GGA-PBEsol run on cubic TiMnPtIn (space group F-43m) (remark: doubtful) finished: density of states N(E) averaged over approximately E_F ± 0.2 eV = 1.222 states/eV per atom, mean Fermi velocity ⟨v_F⟩ = 2.277 10⁵ m/s, spin polarisation of the electronic states near the Fermi level = -49.30 %, maximum spin magnetic moment on a single atom = 2.574 μ_B
BEEF-vdW run on tetragonal La2Ir3InSi4 (space group P-4m2), at 1.5 GPa (remark: doubtful) finished: density of states N(E) averaged over approximately E_F ± 0.2 eV = 0.623 states/eV per atom
LDA run on tetragonal ScRhPtSn (space group I-4m2), +3% biaxial strain in the (110) plane finished: density of states N(E) averaged over approximately E_F ± 0.2 eV = 0.534 states/eV per atom, mean Fermi velocity ⟨v_F⟩ = 2.596 10⁵ m/s
rev-vdW-DF2 run on monoclinic Nb2MoTe6 (space group C2/m), -1% biaxial strain in the (100) plane (remark: doubtful) finished: density of states N(E) averaged over approximately E_F ± 0.2 eV = 0.392 states/eV per atom
HSE06 run on VPt (space group P4/mmm) finished: density of states N(E) averaged over approximately E_F ± 0.2 eV = 0.424 states/eV per atom, mean Fermi velocity ⟨v_F⟩ = 6.930 10⁵ m/s, VRH shear modulus G = 159.9 GPa, modulus of elasticity (Hill average) = 402.1 GPa, elastic stiffness constant C11 = 632.6 GPa, elastic stiffness constant C12 = 71.91 GPa
r²SCAN run on HfZrS3Te (space group P3m1) finished: density of states N(E) averaged over approximately E_F ± 0.2 eV = 0.188 states/eV per atom
r2SCAN-L run on orthorhombic Sc4NbP5 (space group Immm) finished: density of states N(E) averaged over approximately E_F ± 0.2 eV = 0.273 states/eV per atom
TM run on orthorhombic MoCr2C (space group Cmcm), +1.5% uniaxial strain along [100], other dimensions held finished: density of states N(E) averaged over approximately E_F ± 0.2 eV = 0.745 states/eV per atom
OFR2 run on monoclinic NiTlSe (space group C2/m) finished: density of states N(E) averaged over approximately E_F ± 0.2 eV = 0.303 states/eV per atom
r²SCAN run on tetragonal Sc5RhAu4 (space group P4/mmm), on the lattice of Sc5RhPd4 finished: density of states N(E) averaged over approximately E_F ± 0.2 eV = 0.625 states/eV per atom
vdW-DF2 run on cubic Ti3Sn (space group Pm-3m), -0.8% biaxial strain in the (001) plane (remark: doubtful: the average over energy may be far from the value at the Fermi level itself, and can even change the other way) finished: density of states N(E) averaged over approximately E_F ± 0.2 eV = 1.647 states/eV per atom
SCAN+rVV10 run on tetragonal Mg4Pt3In (space group P4/mmm) finished: density of states N(E) averaged over approximately E_F ± 0.2 eV = 0.284 states/eV per atom
LDA run on hexagonal Fe3Sn (space group P63/mmc) finished: density of states N(E) averaged over approximately E_F ± 0.2 eV = 0.822 states/eV per atom, spin polarisation of the electronic states near the Fermi level = -32.07 %, maximum spin magnetic moment on a single atom = 2.092 μ_B [lab value: ordered moment 2.27 μB (single crystal, for Fe, 2 K, SQUID saturation magnetisation per Fe)]
TM run on orthorhombic Mg4Sn3 (space group Immm) finished: density of states N(E) averaged over approximately E_F ± 0.2 eV = 0.409 states/eV per atom
HISS run on hexagonal Ta3Pd2PtIn3 (space group P-62m) finished: density of states N(E) averaged over approximately E_F ± 0.2 eV = 0.221 states/eV per atom
r²SCAN run on tetragonal PdIn2 (space group I4/mcm) (remark: doubtful) finished: density of states N(E) averaged over approximately E_F ± 0.2 eV = 0.353 states/eV per atom
SOGGA run on rhombohedral HgInPTe (space group R3m) finished: density of states N(E) averaged over approximately E_F ± 0.2 eV = 0.036 states/eV per atom, VRH shear modulus G = 19.64 GPa, modulus of elasticity (Hill average) = 52.57 GPa, elastic stiffness constant C11 = 82.95 GPa, elastic stiffness constant C12 = 36.96 GPa, elastic stiffness constant C13 = 36.92 GPa
r2SCAN+SOC run on Cr3Ge (space group Fm-3m) finished: density of states N(E) averaged over approximately E_F ± 0.2 eV = 0.668 states/eV per atom, maximum spin magnetic moment on a single atom = 2.290 μ_B, largest orbital moment magnitude on any atom = 0.014 μ_B
GGA-PBEsol run on Ca6Mg2N (space group Fm-3m) finished: density of states N(E) averaged over approximately E_F ± 0.2 eV = 0.888 states/eV per atom
MS0 run on tetragonal P2O2Se (space group I4/mmm) finished: density of states N(E) averaged over approximately E_F ± 0.2 eV = 0.123 states/eV per atom
HSE06 run on orthorhombic Hf3Ga5 (space group Pmmm) finished: density of states N(E) averaged over approximately E_F ± 0.2 eV = 0.337 states/eV per atom
HSE06 run on In3Ag2Co2Sb3 (space group P3m1), at 4 GPa finished: density of states N(E) averaged over approximately E_F ± 0.2 eV = 0.346 states/eV per atom
LDA run on hexagonal Ti5Mo (space group P6/mmm) finished: density of states N(E) averaged over approximately E_F ± 0.2 eV = 1.192 states/eV per atom
HSE06+D3(BJ) run on 1T-tantalum disulphide, -2.25% uniaxial strain along [11-20] finished: density of states N(E) averaged over approximately E_F ± 0.2 eV = 0.383 states/eV per atom, mean Fermi velocity ⟨v_F⟩ = 6.868 10⁵ m/s